When Ga5PAs3Sb [Imm2, No. 44] is calculated with HSE, the volume is 24 Å³/atom.
When TiCuGe [P4/nmm, No. 129] is calculated with r²SCAN, the volume is 14 Å³/atom.
Measurements on Sn (Fd-3m) find a volume of 34.19 Å³/atom (diffraction). When alpha-Sn [Fd-3m] is calculated with HSE, the volume is 35 Å³/atom.
When Al5AsSb4 [R3m] (at 1.5 GPa) is calculated with HSE, the volume is 27 Å³/atom.